Simulation summary

| Compound | Space group | System | Functional | Remark | Result | observed |
|---|---|---|---|---|---|---|
| In2AlPAs2 | No. 44 | (010) surface plane, slab thickness = 12.5 Å | DFT-PBEsol | - | electron affinity 3.99 eV | - |
| ZrTaC2 | R-3m | neutral H interstitial, 28-atom cell, from the pure elements | SCAN | doubtful: it includes the strain energy of another functional's geometry | energy of formation 1.41 eV | - |
| HfS3 | P21/m | I substituting for S (site 1 of 3), under +1.5% of biaxial strain in the (001) plane, 16.7% I | PBE+D3(BJ) | - | a 5.122 Å; cell length b 3.626 Å; unit cell dimension c 9.054 Å; average distance from the dopant site to its nearest neighbor 2.565 Å; atomic volume change ΔΩ/Ω0 2.317 % | - |
| Hf3ZrN4 | No. 221 | - | revTPSS | - | computed Eg 0.00 eV | - |
| hexagonal diamond Si | P63/mmc | (0001) surface, 12.7 Å film, hydrogen-capped | DFT-PBEsol | - | computed Eg 0.65 eV | bulk Si (4-layer polytype, P63/mmc): band gap 1.2 eV (optical transmission) |
| In2Ga4PSb5 | Pm | Mg substituting for In (next to 4 Sb), 1 in 4 | DFT-PBE | - | a 7.622 Å; cell length b 4.350 Å; unit cell dimension c 10.92 Å; average of the 4 shortest interatomic distances from the doping site 2.755 Å; atomic volume change ΔΩ/Ω0 -0.930 % | - |
| AlGaPAs | No. 26 | - | vdW-DF | - | formation energy from the elements -0.54 eV/atom | - |
| ZnCd3S4 | P-43m | - | DFT-PBE | - | Debye temperature from elastic wave velocities 244.0 K | - |
| Zr2O2TeS | No. 4 | - | DFT-PBE | - | density 5.966 g/cc; mean NN distance 2.311 Å; a 5.916 Å; cell length b 5.910 Å; unit cell dimension c 5.958 Å; β (conventional cell) 91.48 ° | - |
| LiCl | P63mc | (10-10) surface, 13.6 Å film | PBE+D3(BJ) | - | electron affinity 1.79 eV | - |
| CsRbGeF6 | No. 216 | neutral Cs vacancy (V_Cs), supercell size: 36 atoms, reference: pure elements | DFT-PBEsol | doubtful: it includes the strain energy of another functional's geometry | energy of formation 7.90 eV | - |
| W3Mo2N5 | No. 187 | neutral Mo vacancy (V_Mo), periodic cell with 40 atoms | DFT-PBEsol | - | mean radial shift ⟨Δr⟩ of the defect's first neighbours (negative if inward) 0.015 Å; maximum displacement of a host atom from its unrelaxed position 0.119 Å | - |
| VF4 | - | substitutional O on the F site (O_F) (1-fold site) in a sheet, dopant: O, 6.25% | DFT (LDA) | - | electron affinity 7.31 eV | - |
| α-cristobalite SiO2 | No. 92 | (100) surface plane, slab thickness = 7.6 Å | DFT-HSE06 | - | electron affinity 2.02 eV | SiO2 (amorphous): electron affinity 0.9 eV (298 K) |
| In3Ga2P3As2 | No. 44 | (010) surface plane, slab thickness = 4.0 Å | SevenNet-0 (machine-learned potential) | - | surface energy σ 0.44 J m⁻² | - |
| Ga5AlAs6 | No. 156 | substitutional Hg on the Ga site (Hg_Ga) (site 5 of 5), sublattice concentration 1/15 | DFT-r2SCAN | - | a 4.006 Å; unit cell dimension c 19.86 Å; average of the 4 shortest interatomic distances from the doping site 2.602 Å; atomic volume change ΔΩ/Ω0 1.083 % | - |